At the PBE0 level, SnSiO4 [F-43m] shows a calculated direct band gap of 5.632 eV.
According to HSE03, ScTaCl8 [P2] has a calculated direct band gap of 2.961 eV.
At the revTPSS level, SnZnSSe [P6̄m2, No. 187] shows a calculated direct band gap of 1.498 eV.
Experimentally, CaF2 (Fm-3m) at ambient pressure has a smallest direct gap of 12.1 eV (far-UV reflectance). According to B3LYP, α-calcium fluoride (pressure: 2.5 GPa) has a calculated direct band gap of 10.24 eV.
According to PBE0@PBE, CaMgF₄ [P4/mmm, No. 123] (+1% (100) biaxial strain) has a calculated direct band gap of 9.158 eV.
Experiment gives unstrained SrTaNO2 (perovskite, I4/mcm) an optical gap of 2.1 eV (powder, 298 K, diffuse reflectance onset). According to PBEsol, perovskite SrTaNO₂ [I4/mcm, No. 140] (+3% (100) biaxial strain) has a calculated direct band gap of 0.883 eV.
At the PBEsol level, Pb₃Ti₂SnO₉ [P4mm, No. 99] (biaxially strained by -2.4% in the (001) plane, cell otherwise fixed) shows a calculated direct band gap of 2.103 eV.
At the PBEsol level, BAlN2 [R3m] shows a calculated direct band gap of 3.815 eV.
At the PBE+D3(BJ) level, ordered WS₁.₅Te₀.₅ [Imm2, No. 44] shows a calculated direct band gap of 0.772 eV.
At the HSE06@PBE level, LiNbO3-type zinc metagermanate [R3c, No. 161] shows a calculated direct band gap of 3.053 eV.
Experiment gives unstrained WO3 (P21/c) a smallest direct gap of 3.5 eV (direct optical gap, photoelectrochemical). According to PBEsol, tungsten trioxide [Pm3̄m, No. 221] (-1.5% (001) biaxial strain) has a calculated direct band gap of 1.648 eV.
At the PBE0 level, ordered In₀.₅Sc₀.₅N [P4̄m2, No. 115] (biaxially strained by +1% in the (001) plane, cell otherwise fixed) shows a calculated direct band gap of 3.601 eV.